Tl2SeI4 in I4/mmm, No. 139 was studied in r2SCAN, where its theoretical E_g (direct) equals 1.581 eV.

The (11-20) face of pilsenite (Bi4Te3) (thickness t = 9.0 Å) was studied in PBEsol (remark: doubtful: the gap is so narrow that the bands may be crossed or inverted), where its theoretical E_g (direct) equals 0.334 eV.

Within HISS, the (100) surface of AgNbSe3 in Cmcm (6.9 Å film) is found to have a theoretical E_g (direct) of 1.145 eV.

Pb3Sn2S3Se2 in I4mm was studied in HSE06, where its theoretical E_g (direct) equals 0.455 eV.

The (101) face of tetragonal scheelite bismuth vanadate in I41/a, No. 88 (thickness t = 14.0 Å) was studied in PBEsol, where its theoretical E_g (direct) equals 2.303 eV.

Within HSE06+D3(BJ), a sheet of Hf3S2SeTe3 in P31m, No. 157 (3 layers thick) is found to have a theoretical E_g (direct) of 1.233 eV.

MgHN in Ama2, No. 40 was studied in rev-vdW-DF2, where its theoretical E_g (direct) equals 2.603 eV.

The (001) face of lead dioxide (PbO2) in Pnma, No. 62 (thickness t = 8.5 Å) was studied in HSE06 (remark: doubtful: the cells may differ in a second way, such as a distortion that only some of them made, so their differences needn't come from the stated change), where its theoretical E_g (direct) equals 1.565 eV.

A (110) film of zirconia (ZrO2) (about 7 Å thick, with sulfur in place of the outermost oxygen) was studied in PBEsol (remark: doubtful: the gap is so narrow that the bands may be crossed or inverted), where its theoretical E_g (direct) equals 0.122 eV.

Within LDA, the (100) surface of MgCd2O3 in Cmc21 (10.5 Å film) is found to have a theoretical E_g (direct) of 1.030 eV.

Within HSEsol, the (11-20) face of K3Na3Bi2 in P3m1, No. 156 (thickness t = 8.4 Å) is found to have a theoretical E_g (direct) of 0.300 eV.

A (11-20) film of ScInS2 (ca. 7 Å thick, in the ordered crystal's own setting, outermost S sites occupied by Te) was studied in PBEsol, where its theoretical E_g (direct) equals 0.787 eV.

MgAg2TiSe4 in I-4, No. 82 was studied in HSE06, where its theoretical E_g (direct) equals 2.399 eV.

The (100) face of Ca2AsH in P4/nmm, No. 129 (thickness t = 6.5 Å) was studied in HSE06, where its theoretical E_g (direct) equals 2.074 eV.

A sheet of germanium phosphide (GeP) in R-3m, No. 166 (2 layers thick) was studied in optB86b-vdW, where its theoretical E_g (direct) equals 1.557 eV. Measurements on bulk GeP (C2/m) find a band gap of 0.9 eV.

The (11-20) face of K4CdBi2 in R-3m, No. 166 (thickness t = 6.1 Å) was studied in r2SCAN, where its theoretical E_g (direct) equals 0.865 eV.